Simulation summary

At the r2SCAN meta-GGA level, tetragonal Mn15Co4Ga [P4/mmm] shows a calculated density of 7.07 g cm⁻³, an energy relative to the most stable decomposition products of 82 meV/atom, a crystal binding energy relative to isolated atoms of 3.60 eV per atom and a density of states at the Fermi energy of 0.76 per eV per atom. At the r2SCAN+rVV10 level, orthorhombic CsTe4 [Pbcm] shows a net spin moment of 0.0 Bohr magnetons per atom. According to r2SCAN meta-GGA, triclinic Cs2Al2O(PO4)2 [P-1] has a bulk modulus K of 32 GPa. At the HSE06 hybrid DFT level, monoclinic Zr6Nb2O17 [C2] shows a theoretical smallest direct band-gap energy Eg,dir of 4.55 eV. According to r2SCAN+rVV10, orthorhombic SrPbMnS4 [Fdd2] has a V/N of 25 Å^3/atom. At the r2SCAN+rVV10 level, rhombohedral Ba3Y4O9 [R32] shows a net spin moment of 0.0 Bohr magnetons per atom. According to GGA-PBEsol, tetragonal K5Te3 [I4/m] (compare: mixture) has a GGA-PBEsol atomic volume of 36.61 Å^3/atom and an E_form at the PBEsol level of -0.957 eV per atom. Experimentally, it has a volume of 37.56 Å³/atom (diffraction). At the r2SCAN meta-GGA level, orthorhombic La2Ir5B4(010) surface [Fmmm] shows a surface formation energy of 1.8 J/m2.